Calculated properties

Crystal; Symmetry; Case; Theory; Remark; Result; expt.
Ga₂CO; No. 160; -; PBE; without LO-TO splitting; top zone-centre optical mode 645 cm⁻¹; -
ordered Mg₀.₈₇₅Zn₀.₁₂₅O; No. 10; shear strain of +1.2% between the [100] and [010] directions; r²SCAN; -; "reciprocal of the direction-averaged inverse hole effective mass 2.368 m_0; energy relative to the unstrained structure 0.559 meV per atom; shear component of the stress tensor 1.604 GPa"; -
YbMg₂SbBi; No. 156; -; SCAN; 4f levels left out; computed direct gap Eg,dir 1.154 eV; -
Pb₂ScNbO₆; No. 123; -; PBEsol; doubtful; reciprocal of the direction-averaged inverse hole effective mass 0.453 m_0; -
MgZnGa₄O₈; No. 216; -; PBE; -; "cell length a 8.460 Å; crystallographic density Dx 5.446 g cm⁻³; ⟨dNN⟩ 2.004 Å; min. Mg–1NN distance 1.993 Å; largest Mg–ligand distance in the first coordination shell 1.993 Å"; -
face-centered cubic Au; -; -; PBE; -; "cell length a 4.157 Å; crystallographic density Dx 18.21 g cm⁻³; ⟨dNN⟩ 2.939 Å"; a = 4.08 Å (fcc), density = 19.32 g/cm³ (ccp, 293 K)
NbNiSi; No. 216; -; LAK; -; computed VBM–CBM gap 0.00 eV; -
PbVO₃; No. 99; -; PBE; -; total magnetic moment per atom 0.00 μB/atom; -
RuAs₂; No. 58; in the FeAs₂ lattice; PBEsol; -; "Voigt–Reuss–Hill shear modulus 139.0 GPa; aggregate Young's modulus Y (VRH) 359.5 GPa"; -
Na₂NbSbO₆; No. 148; 0% unlike-species pairs, R3̄ ordering; vdW-DF; -; computed VBM–CBM gap 3.01 eV; -
Hf₂NbCr₂N₅; No. 160; -3% equibiaxial strain in (0001); PBE; -; "DOS within ~0.2 eV of EF 0.386 states/eV per atom; spin polarisation near the Fermi level 15.68 %; largest on-site spin moment 2.159 μB"; -
Bi₂ScSbTe₆; -; freestanding sheet; r²SCAN; -; average electron effective mass 0.25 m_0; -